At the HSE12s level, an As substitutional on Sb (AsSb) (site 1 of 3) in ordered AlP0.5Sb0.5 [Cm, #8] (doped with 5.56% arsenic) shows a calculated maximum gap around the Fermi energy of 1.361 eV and a calculated highest occupied to lowest unoccupied eigenvalue gap of 1.361 eV.
According to LDA, a Ge substitutional on P (GeP) (site 3 of 3) in ordered In0.25Al0.75P0.75As0.25 [Pmm2, #25] (site fraction 1/12) has a calculated maximum gap around the Fermi energy of 1.041 eV and a calculated highest occupied to lowest unoccupied eigenvalue gap of 0.000 eV.
According to DD-RSH-CAM, a neutral vacant O site (VO) in Al2CO [P-4m2, #115] (32 atoms per supercell) has a calculated maximum gap around the Fermi energy of 2.273 eV and a calculated highest occupied to lowest unoccupied eigenvalue gap of 2.273 eV.
At the HSE06 level, Sn substituting for As (site 2 of 3) in Ga6As5Sb [Pmm2] (1 in 20) shows a calculated maximum gap around the Fermi energy of 0.758 eV and a calculated highest occupied to lowest unoccupied eigenvalue gap of 0.000 eV.
At the r²SCAN level, Fe substituting for Ta in Ba2LaTaO6 [R-3] (1 in 4) shows a calculated maximum gap around the Fermi energy of 1.686 eV and a calculated highest occupied to lowest unoccupied eigenvalue gap of 1.686 eV.
At the HISS level, Hg substituting for In in Mg2InPN4 [Pmn21] (1 in 8) shows a calculated maximum gap around the Fermi energy of 2.005 eV, a calculated highest occupied to lowest unoccupied eigenvalue gap of 1.824 eV, a total spin moment ms of the cell of 1 Bohr magnetons and a highest spin magnetic moment among all atomic sites of 0.513 Bohr magnetons.
At the r²SCAN+rVV10 level, a neutral Ga-on-In antisite in InGaSe3 [C2/m] (30-atom cell) shows a calculated maximum gap around the Fermi energy of 0.981 eV and a calculated highest occupied to lowest unoccupied eigenvalue gap of 0.981 eV.
According to r²SCAN, MgCd2SeTe2 [C2, #5] (remark: doubtful) has a calculated maximum gap around the Fermi energy of 0.902 eV and a calculated highest occupied to lowest unoccupied eigenvalue gap of 0.902 eV.
At the r²SCAN+D4+SOC level, Mg3Cd3S4Te2 [Pm, #6] shows a calculated maximum gap around the Fermi energy of 1.383 eV and a calculated highest occupied to lowest unoccupied eigenvalue gap of 1.383 eV.
According to HSE03, a neutral vacant O site (VO) (site 3 of 3) in CaMoSiO5 [C2/c, #15] (32 atoms per supercell) (remark: doubtful) has a calculated maximum gap around the Fermi energy of 0.820 eV and a total spin moment ms of the cell of 8 Bohr magnetons.
At the HSE06 level, CaCrF5 [C2/c, #15] shows a calculated maximum gap around the Fermi energy of 4.668 eV, a calculated highest occupied to lowest unoccupied eigenvalue gap of 4.668 eV and a highest spin magnetic moment among all atomic sites of 2.550 Bohr magnetons.
At the PBEsol level, HfTiN2O [I4mm] shows a calculated maximum gap around the Fermi energy of 0.947 eV and a calculated highest occupied to lowest unoccupied eigenvalue gap of 0.947 eV.
At the HSE06 level, a neutral vacant N site (VN) (site 2 of 8) in ordered In0.375Ga0.125Al0.5N [Cm, #8] (32 atoms per supercell) shows a calculated maximum gap around the Fermi energy of 1.711 eV and a calculated highest occupied to lowest unoccupied eigenvalue gap of 0.000 eV.
According to HSE06, a Ba substitutional on K (BaK) in ordered Cs0.5K0.5O [C2/c, #15] (site fraction 1/8) has a calculated maximum gap around the Fermi energy of 2.945 eV and a calculated highest occupied to lowest unoccupied eigenvalue gap of 0.000 eV.
At the HSE06 level, ordered ZnS0.25Se0.5Te0.25 [Amm2, #38] shows a calculated maximum gap around the Fermi energy of 1.625 eV and a calculated highest occupied to lowest unoccupied eigenvalue gap of 1.625 eV.
At the HISS level, Cd substituting for Lu in Sr2LuBiO6 [C2/m] (1 in 4) shows a calculated maximum gap around the Fermi energy of 3.197 eV, a calculated highest occupied to lowest unoccupied eigenvalue gap of 0.000 eV, a total spin moment ms of the cell of 1 Bohr magnetons and a highest spin magnetic moment among all atomic sites of 0.161 Bohr magnetons.
According to HSE06, neutral antisite Ba on the In sublattice (BaIn) in BaIn2S2Se2 [Cccm, #66] (28 atoms per supercell) has a calculated maximum gap around the Fermi energy of 2.369 eV, a calculated highest occupied to lowest unoccupied eigenvalue gap of 0.000 eV, a total spin moment ms of the cell of 1 Bohr magnetons and a highest spin magnetic moment among all atomic sites of 0.233 Bohr magnetons.
At the HSE06 level, BeZnSe2 [Pna21, #33] shows a calculated maximum gap around the Fermi energy of 3.602 eV and a calculated highest occupied to lowest unoccupied eigenvalue gap of 3.602 eV.
At the HSE06 level, a Si substitutional on P (SiP) (site 4 of 4) in ordered In0.4Ga0.6P0.8Sb0.2 [Cm, #8] (site fraction 1/12) shows a calculated maximum gap around the Fermi energy of 0.612 eV and a calculated highest occupied to lowest unoccupied eigenvalue gap of 0.000 eV.
According to HSE06, a neutral vacant S site (Va_S) (3-fold site) in Na2NbVS4 [P-6m2, #187] (32 atoms per supercell) (remark: doubtful: a label or description may not fit the structure that was computed) has a calculated maximum gap around the Fermi energy of 0.435 eV, a calculated highest occupied to lowest unoccupied eigenvalue gap of 0.435 eV, a total spin moment ms of the cell of 4 Bohr magnetons and a highest spin magnetic moment among all atomic sites of 2.183 Bohr magnetons.
According to GW (G0W0@r²SCAN), an Ir substitutional on Pt (IrPt) (site 1 of 3) in PtS [P42/m, #84] (site fraction 1/16) has a calculated maximum gap around the Fermi energy of 0.429 eV and a calculated highest occupied to lowest unoccupied eigenvalue gap of 0.297 eV. Experiment gives undoped PtS (P42/mmc) an optical gap of 0.8 eV (300 K, direct).
According to optB88-vdW, ordered Sc0.4In0.2Al0.4N [Imm2, #44] has a calculated maximum gap around the Fermi energy of 1.442 eV and a calculated highest occupied to lowest unoccupied eigenvalue gap of 1.442 eV.
At the OFR2 level, P substituting for O (site 2 of 2) in LaScBi2O6 [R3] (1 in 24) shows a calculated maximum gap around the Fermi energy of 1.509 eV and a calculated highest occupied to lowest unoccupied eigenvalue gap of 0.565 eV.
According to RS-DDH, TlHCl2 [P21/m, #11] has a calculated maximum gap around the Fermi energy of 5.393 eV and a calculated highest occupied to lowest unoccupied eigenvalue gap of 5.393 eV.
At the HSE06 level, chalcopyrite CdSnP2 [I-42d, #122] shows a calculated maximum gap around the Fermi energy of 1.161 eV and a calculated highest occupied to lowest unoccupied eigenvalue gap of 1.161 eV. Measurements on CdSnP2 (I-42d) find a band gap of 1.14 eV.
According to HISS, ordered Cd0.5Zn0.5S0.75Se0.25 [R3m, #160] has a calculated maximum gap around the Fermi energy of 2.633 eV and a calculated highest occupied to lowest unoccupied eigenvalue gap of 2.633 eV.
According to HSE06, a neutral vacant Se site (VSe) (6-fold site) in SrCaMnSe3 [Cmcm, #63] (36 atoms per supercell) (remark: not the ground state) has a calculated maximum gap around the Fermi energy of 1.418 eV, a calculated highest occupied to lowest unoccupied eigenvalue gap of 1.418 eV, a total spin moment ms of the cell of 30 Bohr magnetons and a highest spin magnetic moment among all atomic sites of 4.513 Bohr magnetons.
At the r²SCAN+rVV10 level, an Y substitutional on Mg (YMg) in geikielite (MgTiO3) (site fraction 1/8) shows a calculated maximum gap around the Fermi energy of 3.744 eV and a calculated highest occupied to lowest unoccupied eigenvalue gap of 0.246 eV. As measured, undoped MgTiO3 (geikielite, R-3) has a band gap of 3.7 eV.
At the r²SCAN level, Se substituting for O in cubic antiperovskite Ca3GeO [Pm-3m] (1 in 8) shows a calculated maximum gap around the Fermi energy of 0.277 eV and a calculated highest occupied to lowest unoccupied eigenvalue gap of 0.277 eV. Experiment gives undoped Ca3GeO (Imma) a band gap of 0.8 eV (powder, diffuse reflectance).
At the LDA level, ScTl2InBr6 [R3, #146] shows a calculated maximum gap around the Fermi energy of 2.257 eV and a calculated highest occupied to lowest unoccupied eigenvalue gap of 2.257 eV.
According to r²SCAN50, zincblende MgSe has a calculated maximum gap around the Fermi energy of 6.368 eV and a calculated highest occupied to lowest unoccupied eigenvalue gap of 6.368 eV. Measurements on it find a band gap of 4.0 eV (zincblende).
At the r²SCAN+D3(BJ)-ATM level, stannite Ag2ZnSnS4 shows a calculated maximum gap around the Fermi energy of 0.690 eV and a calculated highest occupied to lowest unoccupied eigenvalue gap of 0.690 eV.